Computed values

- ordered Cd0.5Zn0.5Te (I-42d, no. 122): DFT (LDA) Voigt–Reuss–Hill shear modulus 17.86 GPa, Hill Young's modulus E_H 47.69 GPa, single-crystal elastic constant C11 63.64 GPa, single-crystal elastic constant C12 40.72 GPa, single-crystal elastic constant C13 40.81 GPa
- ordered W0.5Mo0.5Te2 (P-6m2, no. 187), biaxially strained by -3% in the (0001) plane: rev-vdW-DF2 mean atomic volume 24.3 Å3/atom
- Ga5AlN6 (P3m1, no. 156), -3.6% (10-10) biaxial strain, out-of-plane dimension fixed: DFT-PBE (remark: without LO-TO splitting) highest-frequency Γ mode without LO–TO splitting 824 cm⁻¹
- ordered In0.25Al0.75N (P3m1, no. 156): DFT-PBEsol unit cell dimension a 3.207 Å, unit-cell parameter c 10.46 Å, mass per unit volume 4.487 g/cm^3, avg. NN distance r_NN 1.914 Å, shortest Al–X distance (X in the first shell) 1.873 Å, first-shell Al bond distance (max.) 1.938 Å
- FeAl (iron monoaluminide) (Pm-3m, no. 221): DFT-PBE net spin moment 0.35 μB per atom
- CuHfTiSb3 (Pmm2, no. 25): DFT-PBEsol mean atomic volume 20.1 Å3/atom
- antifluorite rubidium telluride (Fm-3m, no. 225): PBE0 calculated minimum direct energy gap 3.651 eV
- Pd7Al2Ga2 (P-6m2, no. 187): DFT-PBE E_form -0.60 eV atom⁻¹
- CrCTe (Cmc21, no. 36), same cell size and shape as MoCTe: DFT-PBE D(E) averaged from about 0.2 eV below to about 0.2 eV above E_F 0.449 states/eV per atom, DOS spin polarization near E_F 28.61 %, maximum spin magnetic moment on a single atom 2.208 Bohr magnetons
- ordered Cd0.5Zn0.5S (P63mc, no. 186), biaxially strained by -2% in the (10-10) plane: Stillinger-Weber (force field) E_strain 8.676 meV/atom, mean in-plane stress (negative in compression) -3.207 GPa
- Ge2C3 (R3m, no. 160), -2.25% (0001) biaxial strain, out-of-plane dimension fixed: DFT (LDA) D(E) averaged from about 0.2 eV below to about 0.2 eV above E_F 0.120 states/eV per atom
- Sn2Si3C4Ge (R3m), at 1.5 GPa: revTPSS D(E) averaged from about 0.2 eV below to about 0.2 eV above E_F 0.184 states/eV per atom
- LiSe2NbO7 (Cmcm, no. 63): vdW-DF-cx average electron effective mass 0.88 m_e
- MgHgS2 (R3m), -3% biaxial strain in the (0001) plane: vdW-DF-cx mean atomic volume 23.9 Å3/atom
- CdSiS3, sheet: DFT (LDA) Fermi-level density of states 0.325 states/eV per atom
- WPBr (P-6m2, no. 187): optB88-vdW D(E) averaged from about 0.2 eV below to about 0.2 eV above E_F 0.904 states/eV per atom
- rutile titanium dioxide (P42/mnm, no. 136): DFT-PBE unit cell dimension a 4.647 Å, unit-cell parameter c 2.968 Å, mass per unit volume 4.139 g/cm^3, avg. NN distance r_NN 1.960 Å, shortest Ti–X distance (X any atom) 1.960 Å; vs observed: a = 4.584, c = 2.953 Å (rutile), density 4.24 g/cm³ (rutile)
- InB2N3 (Cmc21, no. 36), biaxially strained by -1.5% in the (100) plane: DFT-r2SCAN calculated E_gap 1.75 eV
- Ti2MoS4Se2, 2D slab: DFT-HSE06 (remark: doubtful) conduction band minimum below the vacuum level 6.05 eV
- Cd2AsBr (R3m, no. 160): rVV10 (remark: doubtful: it includes the strain energy of another functional's geometry) E_form -0.40 eV atom⁻¹
- ThHg2 (P63/mmc, no. 194), biaxially strained by -1.2% in the (10-10) plane: LAK D(E) averaged from about 0.2 eV below to about 0.2 eV above E_F 0.276 states/eV per atom
- Pb4As (I4/mmm, no. 139): DFT-PBEsol mean atomic volume 27.9 Å3/atom
- Ge2N2O (Cc, no. 9), uniaxial strain ε = +1% along [010]: DFT-PBEsol calculated minimum direct energy gap 2.610 eV
- CaO (quicklime): r2SCAN+D3(BJ)-ATM (remark: without LO-TO splitting) highest-frequency Γ mode without LO–TO splitting 290 cm⁻¹; vs observed: highest zone-centre phonon 295 cm⁻¹ (infrared dielectric response)